Simulation summary

formula	symmetry	expt.	functional	remark	average volume per atom [Å^3/atom]
rhombohedral Ti6Co7	R-3m	-	DFT-r2SCAN	doubtful	13
tetragonal MgPd5Zn2	I4/mmm	-	DFT-PBEsol	-	14
NbSnS3Se	Pm	-	rev-vdW-DF2	-	23
cubic TaC	-	volume = 11.04 Å³/atom (diffraction)	MS-B86bl	-	11
orthorhombic MgSc6Ir5	Immm	-	SevenNet-0 (machine-learned potential)	-	18
ScAlInGaO6	R3	-	vdW-DF	-	11
MgZnSc4Se8	F-43m	-	DFT-r2SCAN	-	24
rhombohedral K5LiSbAs	R3m	-	HSE03	-	36
hexagonal PtPd5	P-6m2	-	DFT-PBEsol	-	15
ZrCo2Ni4	I4/mmm	-	EAM (force field)	-	12
Sc2Pt5Zn	Pbam	-	MACE-MPA-0 (machine-learned potential)	-	16
cubic BeZn3S4	P-43m	-	DFT-r2SCAN	-	18
tetragonal Ti5AlSn2	I4/mcm	-	PET-OMat-S (machine-learned potential)	-	18
monoclinic Ta2WMo8	C2/m	-	DFT-PBEsol	-	16
hexagonal Zr4ZnInC2	P-6m2	-	DFT-r2SCAN	-	18
monoclinic Sc6GeTe4S	C2/m	-	DFT-HSE06	-	23
hexagonal Ca2HfIr3	P6_3/mmc	-	PET-OMat-S (machine-learned potential)	-	20
L12 TaIr3	-	volume = 14.67 Å³/atom (diffraction)	DFT-r2SCAN	-	15
orthorhombic BaBi5	Immm	-	DFT-PBEsol	doubtful: it relaxed to a cell whose proportions differ from the given one's by over 8%	33
orthorhombic CaPtPdGa5	Imm2	-	DFT-PBEsol	-	18
orthorhombic SrSnZnSb2	Cmc2_1	-	PET-OMat-S (machine-learned potential)	-	30
orthorhombic ScAgGa	Immm	-	DFT-PBEsol	-	18
anti-CdCl2-type Y2C	-	volume = 22.71 Å³/atom (diffraction)	DFT-PBEsol	-	22
triclinic In4AlBP4As2	P1	-	DFT-r2SCAN	-	23
hexagonal Zr4SnC2Sb	P-6m2	-	DFT-r2SCAN	-	18
tetragonal Ti4FePd3	P4/mmm	-	PET-OMat-S (machine-learned potential)	-	15
IrRuPt8Ni2Si8	Pm	-	DFT-r2SCAN	-	14
orthorhombic HfZrTi6Ge4	Amm2	-	DFT-PBEsol	doubtful: it relaxed to a cell whose proportions differ from the given one's by over 8%	17
cubic Ni3PtCu12	Im-3m	-	DFT-r2SCAN	-	12
trigonal Cs2SO3	P-3m1	-	DFT-PBEsol	-	23
orthorhombic CaRhZn2	Cmcm	-	DFT (LDA)	-	17
triclinic Ti2Ta2C3	P-1	-	PET-MAD-S 1.6 (machine-learned potential)	-	12